formula; symmetry; theory; cell volume per atom [Å³ per atom]; expt.
Al3 Lu1 Mg1 Ni1; Cmcm; DFT (r2SCAN); 17.5; -
Bi2 Hf3 Pd1 Zr3; P-62m; DFT (r2SCAN); 22.3; -
Cl1 H1 Sr1; P4/nmm; r²SCAN+rVV10; 19.2; volume 19.50 Å³/atom (diffraction)
C4 Hf1 N8 Sr2; Pmna; DFT (r2SCAN); 16.4; -
K2AgAlAs2; Ibam; r²SCAN+rVV10; 24.7; -
Br3 Cs1 Cu2; Cmcm; DFT (r2SCAN); 29.4; volume 29.52 Å³/atom (diffraction)
Li1 Mg2 Si1; Fm-3m; DFT (r2SCAN); 17.8; -
CsGaSe2-mC16; -; r²SCAN+rVV10; 33.3; -
Ga2 O5 Si1; Pnma; DFT (r2SCAN); 11.2; -
B2 O12 W3; P1; DFT (r2SCAN); 14.6; -
Mn1 Pt1 Sb1; F-43m; DFT (PBE); 20.2; volume 19.81 Å³/atom (diffraction)
Ca5 N6 Si2; C2/m; DFT (r2SCAN); 14.1; volume 14.34 Å³/atom (293 K, diffraction)